Calculated properties

Q: What does rVV10 give for NdIr2 in Fd-3m?
A: The heat of formation is -0.71 eV atom⁻¹.
Experiment gives it a formation enthalpy of -203 kJ/mol (give or take 0.016, by direct synthesis calorimetry).

Q: What does BEEF-vdW give for monoclinic lanthanum orthovanadate?
A: The heat of formation is -3.06 eV atom⁻¹.

Q: What does DFT (PBE) give for Cu2O5S2Sc2Sr3 in I4/mmm?
A: The heat of formation is -2.40 eV atom⁻¹.

Task: estimate the r2SCAN meta-GGA result for GdRh in Pm-3m.
Answer: heat of formation -0.78 eV atom⁻¹
In the lab, it shows a formation enthalpy of -140 kJ/mol, or -0.75 eV per atom (give or take 0.022, by direct synthesis calorimetry).

Q: What does r2SCAN+D4 give for GaNb4S8 in F-43m?
A: The heat of formation is -1.22 eV atom⁻¹.

Task: estimate the PBE0 result for pyrite-type manganese diselenide in Pa-3.
Answer: heat of formation -0.72 eV atom⁻¹
Experimentally, it has a formation enthalpy of -180.5 kJ/mol, or -0.62359 eV/atom (298 K).

Q: What does r2SCAN+rVV10 give for UAl3 in Pm-3m?
A: The heat of formation is -0.25 eV atom⁻¹.
In the lab, it shows a formation enthalpy of -108 kJ/mol (L12, 298 K).

Task: estimate the r2SCAN meta-GGA result for Ni3Sn-type lanthanum trialuminide in P6_3/mmc.
Answer: heat of formation -0.48 eV atom⁻¹
When it is measured, the formation enthalpy is -176 kJ/mol (powder, direct calorimetry).

Q: What does revPBE give for CsCuS6 in P-1 (remark: it relaxed far from the starting structure)?
A: The heat of formation is -0.29 eV atom⁻¹.

Task: estimate the B3LYP result for mercury indium selenide in I-4.
Answer: heat of formation -0.56 eV atom⁻¹

Q: What does PBE0 give for L21 CuRh2Sn?
A: The heat of formation is -0.57 eV atom⁻¹.

Q: What does HSE06 hybrid DFT give for AlC3Ta4 MAX phase?
A: The heat of formation is -0.70 eV atom⁻¹.